Calculations on SnInNb6 in #200 with HSE06 yield a theoretical band gap of 0.00 eV. With r2SCAN, we obtain for GeSi4C4Sn in I-4 a lattice constant a of 7.428 Å, a lattice constant c of 4.756 Å, a density of 4.451 g/cm³ and a mean distance to the nearest neighbour of 1.982 Å. With MACE-MPA-0 (machine-learned potential), we obtain for Ni4Pt4RuFe in #99 (under biaxial strain of +1.5% in the (110) plane) an energy relative to the unstrained cell of 5.025 meV/atom and a mean in-plane stress, positive in tension of 3.890 GPa. With HSEsol, we obtain for ScV2B6 in P6/mmm (P6/mmm order with 42% unlike pairs) (remark: doubtful: it includes the strain energy of another functional's geometry) an energy relative to the P6/mmm order with 50% unlike pairs of -18.24 meV/atom. With mBEEF, we obtain for Mo3TaSe6Te2 in #156 a net magnetic moment of 0.06 μB per atom. With SevenNet-l3i5 (machine-learned potential), we obtain for ordered GeS0.2Te0.8 in #166 a volume of 25.6 Å³ per atom. With MACE-MPA-0+D3(BJ) (machine-learned potential), we obtain for Au3ScO6 in #2 (remark: doubtful) a lowest optical phonon at the zone centre (negative if imaginary) of 67.13 cm⁻¹. With BLYP, we obtain for RhFeBaO6 in #149 (under 3 GPa) (remark: doubtful) a volume of 14.4 Å³ per atom. With HSE06+D3(BJ), we obtain for C4H11NO2Te in #31 (remark: doubtful: it includes the strain energy of another functional's geometry) a formation energy of -0.22 eV per atom. With HSE03, we obtain for PdPbS in Pca21 (on the lattice of PdSnS) a theoretical band gap of 0.00 eV. Calculations on TiHfAsB in #186 with OFR2 yield a volume of 15.3 Å³ per atom. Calculations on MoW2S2Se2Te2 in #156 with r2SCAN+D3(BJ) yield a formation energy of -0.56 eV per atom. With LAK, we obtain for BeAs2 in #15 (+1.6% biaxial strain parallel to (001), zero out-of-plane strain) a hole mass (harmonic mean over directions) of 0.221 m_e. With SCAN+rVV10, we obtain for Al2Ni2PtCu in #38 (remark: doubtful: it includes the strain energy of another functional's geometry) a formation energy of -0.63 eV per atom. With PBEsol, we obtain for Ta2HfC in #63 a formation energy of -0.31 eV per atom. Calculations on LiZrRhSi in F-43m with HSE06 yield a mean electron effective mass of 1.36 electron masses. As measured, unstrained GaInS3 (P61) has a band gap of 2.73 eV (imaging spectroscopic ellipsometry). Calculations on GaInS3 in #169 (-1.5% [0001] uniaxial strain) with TASK (remark: doubtful: the k-points may have missed a band edge, or a crossing of bands) yield a theoretical band gap of 3.53 eV. With r2SCAN+rVV10, we obtain for NbCrBa2O6 in #225 (+0.8% [111] uniaxial strain) (remark: not the ground state) a net magnetic moment of 0.30 μB per atom. With r2SCAN+D3(BJ), we obtain for C4Te6 in #14 (under 8 GPa) a volume of 20.8 Å³ per atom. Experimentally, CdS (F-43m) has a volume of 24.81 Å³/atom (diffraction). With Stillinger-Weber (force field), we obtain for CdS in #186 a volume of 24.8 Å³ per atom. Calculations on V5Se2S2 in #12 (under biaxial strain of +1.2% in the (001) plane) with HSE06 yield a volume of 14.7 Å³ per atom. Calculations on PbAu7 in #225 with PET-OMat-S (machine-learned potential) (remark: without LO-TO splitting) yield a highest zone-center phonon frequency of 126 cm⁻¹. Calculations on MoZnO3 in #161 with r2SCAN yield a volume of 10.8 Å³ per atom. Calculations on TaZrCN in R-3m with SevenNet-0 (machine-learned potential) yield a lowest optical phonon at the zone centre (negative if imaginary) of 56.51 cm⁻¹. Calculations on CaRhSe3 in Cmcm (+2% biaxial strain in the (001) plane) with WC yield a theoretical band gap of 0.00 eV. Calculations on ordered SrTa0.5Nb0.5NO2 in #100 with r2SCAN yield a formation energy of -2.63 eV per atom. Calculations on NbTiBa2O6 in #123 with PBEsol yield a density of states within about 0.2 eV of the Fermi level of 0.205 states/eV per atom. With HSE06, we obtain for CoRu2Si in #216 (at the lattice parameters of Fe2CoSi) a theoretical band gap of 0.00 eV. Calculations on SnInFe10 in #12 with SevenNet-l3i5 (machine-learned potential) yield a shear modulus (Hill average) of 39.77 GPa, a Young's modulus (Hill average) of 109.5 GPa, a Poisson's ratio (Hill average) of 0.376, a longitudinal speed of sound in a polycrystal of 4.921 km/s, a transverse speed of sound in a polycrystal of 2.191 km/s and an elastic Debye temperature of 311.2 K. With HSE06, we obtain for ordered CsCuCdSe1.5S0.5 in #8 (+2.25% [100] uniaxial strain) a mean electron effective mass of 0.29 electron masses. With r2SCAN, we obtain for Pd2CoFe in #156 a density of states within about 0.2 eV of the Fermi level of 0.872 states/eV per atom, a mean Fermi velocity of 3.297 10⁵ m/s, a spin polarisation near the Fermi level of -65.51 % and a largest spin moment on one atom of 3.037 μB. Calculations on ordered Ge1.5Si1.5N4 in #146 (+3% strain along [0001], no Poisson relaxation) with GW (G₀W₀@r2SCAN) yield a theoretical smallest direct gap of 4.808 eV.